1. BeK2P2 in Pnma: r2SCAN+rVV10 crystal density 2.19 g/cm^3, formation energy ΔE_cp relative to the most competing phases 27 meV per atom, crystal binding energy relative to isolated atoms 3.12 eV atom⁻¹
2. K2Si2S5 in R3: r2SCAN+rVV10 net magnetic moment μ 0.00 μB per atom
3. stannite InZn2CuSe4: r2SCAN formation energy -0.70 eV atom⁻¹
4. Sn2AgGd in P4/mmm: r2SCAN highest magnetic moment on any atom 7.21 μB, magnetization 0.00 T, magnitude of the spin polarisation of the Fermi-level density of states 0.0 %, min(E_non-FM) − E_FM -40 meV per magnetic atom
5. NaCl-type HoN: PBE K_0 166 GPa
6. Ca2PBr in R-3m: r2SCAN+rVV10 net magnetic moment μ 0.00 μB per atom
7. CaKSiB7 in Pmc2_1: r2SCAN formation energy -0.23 eV atom⁻¹
8. Al3NbTi5 in P6_3/mmc: r2SCAN formation energy -0.35 eV atom⁻¹
9. PdMnAg2F6 in P2_1/c: r2SCAN+U calculated E_g^dir 1.68 eV
10. BaAs in Pnma: PBE V/N 32.1 Å³ per atom
11. ReMg2Tm2Li in P4/mmm: r2SCAN crystal density 7.17 g/cm^3, total density of states (TDOS) at E_F 0.80 per eV per atom
12. Tl3CsF4 in Cm: r2SCAN formation energy -2.12 eV atom⁻¹
13. CdHgTe2 in Pmc2_1: HSE06 calculated E_g^dir 0.76 eV
14. SbTe2 in C2/m: r2SCAN+rVV10 calculated bandgap 0.44 eV
15. CoGeO4 in Cmmm: r2SCAN formation energy -1.41 eV atom⁻¹
16. MnS in Pm-3m: r2SCAN V/N 16.1 Å³ per atom [experimental value: MnS (F-43m): volume = 21.95 Å³/atom (diffraction)]
17. RbLuAgTe4 in P4/nmm: PBEsol net magnetic moment μ 0.00 μB per atom
18. double perovskite NbCoSr2O6 in Fm-3m: r2SCAN crystal density 6.01 g/cm^3, formation energy ΔE_cp relative to the most competing phases -18 meV per atom, crystal binding energy relative to isolated atoms 5.94 eV atom⁻¹
19. Cs3Cd2F7 in P4/mmm: r2SCAN+rVV10 V/N 19.4 Å³ per atom
20. CoBe3N3 in P6_3/mmc: r2SCAN calculated bandgap 1.47 eV
21. PdMnAs in Pnma: r2SCAN net magnetic moment μ 1.34 μB per atom
22. ZrHfO4 in P-4m2: HSE06 calculated bandgap 5.97 eV
23. Ga2TlKRb in I4/mmm: r2SCAN formation energy -0.20 eV atom⁻¹
24. PtSeI in P2_1/m: r2SCAN+D4 V/N 28.9 Å³ per atom